When Cs$_2$MgTiBr$_6$ [P$\bar{3}$m1, trigonal] is calculated with optB88-vdW (remark: doubtful), the density of states within about 0.4 eV of the Fermi energy is 0.347 states/eV per atom and the spin polarization near E$_F$ is 100 %. We ran PBEsol on the (11-20) surface of Si2CGe [R3m] (8.5 Å film) and found that its surface energy per unit area is 0.55 J m⁻². Experimentally, In2O3 (cubic, Ia-3) has a band gap of 2.8 eV. We ran BLYP on Rh2O3(II)-type indium(III) oxide and found that its calculated lowest direct bandgap is 1.009 eV. We ran PBE+D3(BJ) on an ultrathin sheet of NbSnS$_2$Se$_2$ [Cm, monoclinic] (2-layer stack) and found that its cleavage energy is 0.45 J m⁻². We ran PBEsol on the (11-20) surface of NaSbTe2 [P3m1] (13.0 Å film) and found that its film thickness (nucleus to nucleus) is 11.35 angstrom. When Ti$_2$WSi$_6$(100) [C2/m, monoclinic] (8.1 Å thick film) is calculated with PBEsol, the calculated energy gap is 0.00 eV. We ran r²SCAN on the (010) surface of Mg2SnS3 [Immm] (13.7 Å film) and found that its CBM depth below vacuum is 3.15 eV. In the lab, Mg0.2Zn0.8O (wurtzite, P63mc) shows a band gap of 3.58 eV (film, 300 K, UV-Vis transmittance and reflectance). When a Cl atom occupying an O lattice site (site 3 of 3) in ordered Mg$_{0.2}$Zn$_{0.8}$O [I$\bar{4}$m2, tetragonal] (10% Cl substitution) is calculated with PBE+D3, the calculated widest DOS gap near the Fermi level E$_F$ is 1.228 eV and the calculated occupied-unoccupied gap is 0.000 eV.